DFT results

Calculations on orthorhombic AsB3InSb3 [#38] with DFT (r2SCAN) yield a heat of formation of 0.33 eV/atom.
Calculations on cubic CuSr [#221] with DFT (r2SCAN) yield a heat of formation of 0.10 eV/atom.
With DFT (r2SCAN), we obtain for monoclinic C2Cr3HfN2 [#12] a heat of formation of -0.33 eV/atom.
Calculations on BaAu2Bi2 [P21/m] with DFT-PBEsol yield a heat of formation of -0.54 eV/atom.
With MACE-MPA-0 (machine-learned potential), we obtain for trigonal HgPb5Se3Te3 [#156] a heat of formation of -0.40 eV/atom.
With SCAN+rVV10, we obtain for Ba3Sn2Ge2 [Immm] (remark: doubtful: it includes the strain energy of another functional's geometry) a heat of formation of -0.68 eV/atom.
Calculations on orthorhombic AgAu3Nb6 [#38] with PET-OMat-S (machine-learned potential) yield a heat of formation of -0.09 eV/atom.
Calculations on monoclinic ReS10Ta4 [#8] with rVV10 yield a heat of formation of -1.08 eV/atom.
With RPA@r2SCAN, we obtain for tetragonal BiIn2Se [#123] a heat of formation of -0.23 eV/atom.
With OFR2, we obtain for orthorhombic AgLaNTi [#63] (remark: doubtful: it includes the strain energy of another functional's geometry) a heat of formation of -1.03 eV/atom.
Calculations on monoclinic Au8In2Sb [#12] with DFT-PBEsol yield a heat of formation of -0.05 eV/atom.
Calculations on TiNbMn4 [F-43m] with RPA@PBEsol (remark: doubtful: it includes the strain energy of another functional's geometry) yield a heat of formation of -0.23 eV/atom.
With DFT-PBEsol, we obtain for SnP2 [Pa-3] a heat of formation of -0.05 eV/atom.
With DFT (r2SCAN), we obtain for CaZrO3 [P4/mbm] a heat of formation of -3.57 eV/atom. As measured, CaZrO3 (Pnma) has a formation enthalpy of -1767 kJ/mol (298 K, Kubaschewski's thermochemical tables).
With DFT (r2SCAN), we obtain for hexagonal C2GeSeZr4 [#187] a heat of formation of -1.16 eV/atom.
Calculations on hexagonal CsFGeO3Pb [#187] with DFT (r2SCAN) yield a heat of formation of -1.70 eV/atom.
With PET-OMat-S (machine-learned potential), we obtain for tetragonal AlW3 [#123] a heat of formation of 0.11 eV/atom.
With hybrid DFT (HSE06), we obtain for trigonal Se4SnTe2W2 [#156] (remark: doubtful: it includes the strain energy of another functional's geometry) a heat of formation of -0.32 eV/atom.
Calculations on Mg4Sn3GeSb8 [P1] with DFT-PBEsol yield a heat of formation of -0.07 eV/atom.
Calculations on monoclinic Cl2O2Sr2Zn [#12] with hybrid DFT (HSE06) yield a heat of formation of -2.38 eV/atom.
With hybrid DFT (HSE06), we obtain for tetragonal Hg8Mg [#139] a heat of formation of -0.02 eV/atom.
Calculations on tetragonal Mo2NiW [#123] with MACE-MPA-0 (machine-learned potential) yield a heat of formation of 0.10 eV/atom.
With optPBE-vdW, we obtain for monoclinic MnPt2 [#12] a heat of formation of -0.36 eV/atom.
Calculations on trigonal O8S2ScTl [#164] with BLYP yield a heat of formation of -1.82 eV/atom.
Calculations on trigonal Al2CuRu3 [#156] with DFT (LDA) yield a heat of formation of -0.11 eV/atom.
With DFT-PBEsol, we obtain for monoclinic Co2FePt4Ru2 [#8] a heat of formation of 0.02 eV/atom.
With DFT-PBEsol, we obtain for monoclinic AgB2Ba2S6 [#12] a heat of formation of -1.04 eV/atom.
Calculations on Sr2Sn2SeS3 [I4/mmm] with rSCAN (remark: doubtful: it includes the strain energy of another functional's geometry) yield a heat of formation of -1.42 eV/atom.
Calculations on orthorhombic ordered Ga0.5Al0.5BAs2 [#46] with DFT-PBEsol yield a heat of formation of 0.02 eV/atom.
Calculations on HfRh4Cu2Si [P4/mmm] with rMS-RPBEl (remark: doubtful: it includes the strain energy of another functional's geometry) yield a heat of formation of -0.62 eV/atom.
With DFT (LDA), we obtain for tetragonal Al4CoPt2 [#123] a heat of formation of -0.85 eV/atom.
Calculations on Mg2Sc2MnS6 [C2/m] with DFT-PBEsol yield a heat of formation of -1.51 eV/atom.